Computed values

At the SevenNet-l3i5 (machine-learned potential) level, Cs₃Ta₂NbO₉ in P3̄m1, trigonal shows a cell volume per atom of 14.3 Å³/atom.
According to PET-OMat-S (machine-learned potential), Al5In3P2Bi2Sb4 in Cm has a cell volume per atom of 30.5 Å³/atom.
According to DFT-LDA, a free-standing 2D crystal of GeSe has a conduction band minimum below the vacuum level of 3.54 eV.
At the HSEsol level, La₂FeAlO₆ in P4/mmm, tetragonal shows a computed bandgap energy of 0.00 eV.
According to PET-OMat-S (machine-learned potential), Sn₂Si₄C₅Ge in Pm, monoclinic has a θD from elastic constants of 626.0 K.
At the GFN1-xTB (tight binding) level, ZrS2 in P42/nmc shows a cell volume per atom of 21.0 Å³/atom.
According to LAK, Hf2CGe in Imm2 (remark: doubtful: it includes the strain energy of another functional's geometry) has a formation energy from the elements of -0.07 eV per atom.
According to SCAN, Co3NiSi8 in Pm-3m has a DOS within ~0.4 eV of EF of 0.275 states/eV per atom.
According to MACE-MPA-0 (machine-learned potential), MgPt₃O₆ in Cmmm, orthorhombic has a cell volume per atom of 11.6 Å³/atom.
According to PBE+D3(BJ), TaSbCl in P3m1 (at 4 GPa) has a cell volume per atom of 20.1 Å³/atom.
According to HSE, Mg₆SnO₇ in R3̄m, rhombohedral has a computed minimum direct energy gap of 1.369 eV.
According to r²SCAN, TiMoN in I4̄m2, tetragonal (+0.8% biaxial strain in the (001) plane) has a lattice strain perpendicular to the (001) planes of -0.836 %.
At the r2SCAN+D3(BJ) level, Zn4TeSe3 in P-43m (at 8 GPa) shows an electron effective mass of 0.17 m₀.
According to vdW-DF-cx, cubic perovskite BaNbO3 in Pm-3m has a cell volume per atom of 13.9 Å³/atom. When it is measured, the volume is 13.18 Å³/atom (diffraction).
According to PET-OMat-S+D3(BJ) (machine-learned potential), Ga2In2AsSb3 in Pm (-3% biaxial strain in the (100) plane) has a cell volume per atom of 29.0 Å³/atom.
At the PW91 level, a sheet of WMoS4 shows an ionisation energy of 5.94 eV.